DFT results

Crystal; Symmetry; System; Method; Remark; Result; measured
MgCeSn; I4/mmm; -; DFT (PBEsol); -; formation energy -0.46 eV atom⁻¹; -
rhombohedral RbAsTe2; R3m, no. 160; -; PET-MAD-S 1.6+D3(BJ) (machine-learned potential); -; average volume per atom 33.1 A^3/atom; -
LaYCu2S4; P-3m1; +1.5% biaxial strain in the (11-20) plane; r2SCAN meta-GGA; -; "strain energy 4.394 meV/atom; average in-plane stress (tensile positive) 1.707 GPa"; -
tetragonal Al2CO (aluminum monoxycarbide); I-42d, no. 122; -; r2SCAN meta-GGA; -; theoretical minimum direct energy gap 2.743 eV; -
Tl2SeSO5; P1; -; r2SCAN meta-GGA; without LO-TO splitting; highest Γ-point phonon frequency 1088 cm-1; -
rhombohedral In5AlN6; R3, no. 146; -; r2SCAN meta-GGA; -; wavenumber of the lowest-lying optical phonon at the Brillouin zone centre (negative if imaginary) 92.92 cm-1; -
orthorhombic AlInGa2O4F4; Amm2, no. 38; -; HSE06 hybrid DFT; -; effective mass of electrons 0.35 mₑ; -
PbCd3Se4; Cm; -; DFT (PBEsol); -; "speed of sound (shear waves, polycrystal) 1.281 km s⁻¹; θD^el 140.9 K"; -
BNbO4; I41/amd; -; r2SCAN meta-GGA; -; "D_calc 5.224 g/cm³; mean nearest-neighbour (NN) spacing 1.566 angstrom; cell length a 6.235 angstrom; cell parameter along the c axis 5.485 angstrom; ⟨dNN⟩ (Nb site, 8-fold coordination) 2.074 angstrom"; density 5.27 g/cm³ (zircon type, X-ray density), a = 6.214, c = 5.476 Å (diffraction)
tetragonal CdNbAu2; P4/mmm, no. 123; -; SevenNet-0 (machine-learned potential); without LO-TO splitting; highest Γ-point phonon frequency 154 cm-1; -
rhombohedral Ni3C (nickel carbide); R-3c, no. 167; +2% biaxial strain in the (10-10) plane; HSE06 hybrid DFT; -; "electronic density of states near the Fermi level (within about 0.2 eV) 0.373 states/eV per atom; strain energy 5.776 meV/atom; average in-plane stress (tensile positive) 4.971 GPa"; -
ZnTe; F-43m; -1.5% biaxial strain in the (001) plane, other dimensions held; DD-RSH-CAM; -; theoretical minimum direct energy gap 2.756 eV; unstrained ZnTe (cubic, F-43m): band gap 2.25 eV (300 K)
L21-Ni2TiAl; -; -; DFT (PBEsol); -; formation energy -0.64 eV atom⁻¹; -
orthorhombic SiGeN2; Pmn2_1, no. 31; -; PET-OMat-S (machine-learned potential); -; bulk elastic modulus 107 GPa; -
CrN; P-62m; -; HSE06 hybrid DFT; -; average volume per atom 8.8 A^3/atom; CrN (Fm-3m): volume 8.92 Å³/atom (diffraction)
Nb2PdSi2; Immm; -0.75% uniaxial strain along [100]; HSE12s; -; theoretical energy gap 0.00 eV; -
monoclinic ZnCdSSe; Cm, no. 8; at 1 GPa; r2SCAN meta-GGA; without LO-TO splitting; highest Γ-point phonon frequency 304 cm-1; -
tetragonal V2H (divanadium hydride); I4_1/amd, no. 141; -; DFT (PBEsol); -; "cell length a 5.825 angstrom; cell parameter along the c axis 6.590 angstrom; D_calc 6.114 g/cm³; mean nearest-neighbour (NN) spacing 1.774 angstrom"; a = 6.001, c = 6.619 Å (β1, tetragonal)
KNa2Au3SbAs; R3m; -; PBEsol+D3; -; formation energy referenced to the R-3m phases of KNa2Au3As2 and KNa2Au3Sb2 3.149 meV/atom; -
tetragonal Na2BaSiTe4; I-42m, no. 121; on the lattice of Na2BaSiSe4; HISS; -; theoretical energy gap 1.69 eV; -
orthorhombic YGa2; Cmcm, no. 63; on the lattice of ScGa2; DFT (PBEsol); without LO-TO splitting; highest Γ-point phonon frequency 273 cm-1; -
orthorhombic Zn2In; Pmmn, no. 59; -; AM05+SOC; doubtful: it includes the strain energy of another functional's geometry; formation energy 0.14 eV atom⁻¹; -
rhombohedral YAl3O6; R3, no. 146; +1.5% uniaxial strain along [0001]; r2SCAN meta-GGA; -; "strain energy 1.997 meV/atom; uniaxial stress (tension positive) 4.424 GPa"; -
cubic Cu3PS4 (copper thiophosphate); P-43m, no. 215; on the lattice of Cu3PSe4; DFT (PBEsol); without LO-TO splitting; highest Γ-point phonon frequency 330 cm-1; unstrained Cu3PS4 (Pmn21): highest zone-centre phonon 539 cm⁻¹ (298 K, A' mode, IR and Raman)